- rhombohedral potassium niobate (space group R3m): r2SCAN+D3(BJ)-ATM (remark: without LO-TO splitting) top optical phonon 589 cm-1; vs measured: highest zone-centre phonon 600 cm⁻¹ (A1(TO) frequency)
- Ca₃SeC₃ (space group P6̄m2), uniaxial strain ∥ [0001]: -2.25%, transverse dimensions constant: r²SCAN (remark: without LO-TO splitting) top optical phonon 1748 cm-1
- TaV₂MoO₆ (space group R3), at a pressure of 2.5 GPa: r²SCAN (remark: doubtful; without LO-TO splitting) top optical phonon 697 cm-1
- rock-salt scandium monosulfide, uniaxial strain ε = +1.2% along [110]: PET-OMat-S (machine-learned potential) (remark: without LO-TO splitting) top optical phonon 306 cm-1
- NiAuSn (space group I4/mmm): r²SCAN (remark: without LO-TO splitting) top optical phonon 199 cm-1
- Nb₃Mo₄ (space group R3̄m): PET-OMAD-S (machine-learned potential) (remark: without LO-TO splitting) top optical phonon 238 cm-1
- NaInP2Se3S3 (space group P1): r2SCAN+D3(BJ) (remark: without LO-TO splitting) top optical phonon 561 cm-1
- Zr3TaNi2 (space group Fmm2): SevenNet-0 (machine-learned potential) (remark: without LO-TO splitting) top optical phonon 202 cm-1
- AlRh₂NiC (space group P4/mmm): HISS (remark: without LO-TO splitting) top optical phonon 530 cm-1
- magnesium orthovanadate (Mg₃V₂O₈) (space group Cmce), under biaxial strain of +1% in the (001) plane: GGA-PBEsol (remark: without LO-TO splitting) top optical phonon 903 cm-1
- Sc₄Co (space group I4/m), under biaxial strain of +1% in the (100) plane: GGA-PBEsol (remark: without LO-TO splitting) top optical phonon 239 cm-1
- Mg₃BeTe₄ (space group P4̄3m): PET-OMat-S+D3(BJ) (machine-learned potential) (remark: without LO-TO splitting) top optical phonon 421 cm-1
- NaHgPS4 (space group I-4): DFT-LDA (remark: without LO-TO splitting) top optical phonon 550 cm-1
- Pt₂Pb₃Se₂Te₃ (space group R3m): GGA-PBEsol (remark: without LO-TO splitting) top optical phonon 151 cm-1
- germanium monoxide (GeO) (space group Imm2), at a pressure of 2 GPa: optPBE-vdW (remark: without LO-TO splitting) top optical phonon 559 cm-1
- SnGe (space group I2₁2₁2₁): r²SCAN (remark: without LO-TO splitting) top optical phonon 247 cm-1
- MgNbAl₄ (space group F4̄3m): GGA-PBEsol (remark: without LO-TO splitting) top optical phonon 528 cm-1
- InGa₅P₃Sb₃ (space group P3m1), -3% equibiaxial strain in (112̄0), other strain components zero: PET-MAD-S 1.6 (machine-learned potential) (remark: without LO-TO splitting) top optical phonon 392 cm-1
- Ni5Cu (space group P4/mmm), on the lattice of Ni5Ag: GGA-PBEsol (remark: without LO-TO splitting) top optical phonon 252 cm-1
- Zn₇S₃Te₄ (space group Imm2): Stillinger-Weber (force field) (remark: without LO-TO splitting) top optical phonon 457 cm-1
- AlPO4 (space group P21): PET-OMat-S (machine-learned potential) (remark: without LO-TO splitting) top optical phonon 1231 cm-1
- Mg₂HgSeTe₂ (space group Cm), lattice fixed to that of Cd₂HgSeTe₂: r²SCAN (remark: without LO-TO splitting) top optical phonon 261 cm-1
- Sn2Ge2STe2Se (space group Pm): r2SCAN+rVV10 (remark: without LO-TO splitting) top optical phonon 260 cm-1
- MgCd₂HgTe₄ (space group P4̄2m), at a pressure of 1 GPa: r²SCAN (remark: without LO-TO splitting) top optical phonon 256 cm-1